{"formula": "rock-salt NaF", "xc": "PET-OMAD-S (machine-learned potential)", "Hill shear modulus [GPa]": 31.29, "E_Hill [GPa]": 76.54, "elastic constant C11 [GPa]": 97.92, "elastic constant C12 [GPa]": 20.11, "elastic constant C44 [GPa]": 27.04, "Poisson's ratio ν_H in the Hill approximation": 0.223, "lab value": "shear modulus 30.7 GPa, Young's modulus 76 GPa, C11 97.1 GPa (single crystal), C12 23.8 GPa, C44 28.2 GPa (single crystal), Poisson's ratio 0.24"}
{"formula": "zirconium tungsten nitride (ZrWN)", "sg": "P4/nmm", "xc": "PBEsol", "heat of formation [eV atom⁻¹]": -0.3}
{"formula": "α-Na2MoO4", "xc": "PBEsol", "remark": "without LO-TO splitting", "highest Γ-point phonon frequency [1/cm]": 891, "lab value": "highest zone-centre phonon 888 cm⁻¹ (cubic spinel, powder, 300 K, Raman spectroscopy)"}
{"formula": "niobium molybdenum nitride (NbMoN)", "sg": "P3m1", "xc": "r2SCAN", "density of electronic states g(E) within roughly 0.2 eV on either side of the Fermi level [states/eV per atom]": 0.619, "mean Fermi velocity ⟨v_F⟩ [10⁵ m/s]": 5.698, "Hill shear modulus [GPa]": 84.03, "E_Hill [GPa]": 227.6, "elastic constant C11 [GPa]": 375.3, "elastic constant C12 [GPa]": 135.6}